Computed values

tetragonal ordered In₀.₅Sc₀.₅N (space group #123) by PET-MAD-S 1.6 (machine-learned potential) -> B_0 196 GPa
A15 Ta₃Si (space group #223) by SevenNet-l3i5 (machine-learned potential) -> B_0 207 GPa
cubic ZrSiO₄ (space group #216) by DFT (PBE) -> B_0 103 GPa; vs experiment: ZrSiO4 (zircon, I41/amd): bulk modulus 224.9 GPa (single crystal, 300 K, single-crystal X-ray diffraction in diamond-anvil cell)
hexagonal ordered KCd₀.₅Zn₀.₅P (space group #187), fixed K₂CdZnAs₂ cell by PET-MAD-S 1.6 (machine-learned potential) -> B_0 26 GPa
cubic CrVF₆Cl₂ (space group #225) by PET-OMat-S (machine-learned potential) -> B_0 102 GPa
CoPdSn4 (space group P4/mmm) by MACE-MPA-0 (machine-learned potential) -> B_0 79 GPa
monoclinic ordered Ba₀.₅Sr₀.₅Pd₂Bi₂ (space group #12) by PET-OMAD-S (machine-learned potential) -> B_0 61 GPa
triclinic scandium tantalum oxide ScTaO₄ (space group #2) by SevenNet-l3i5 (machine-learned potential) -> B_0 169 GPa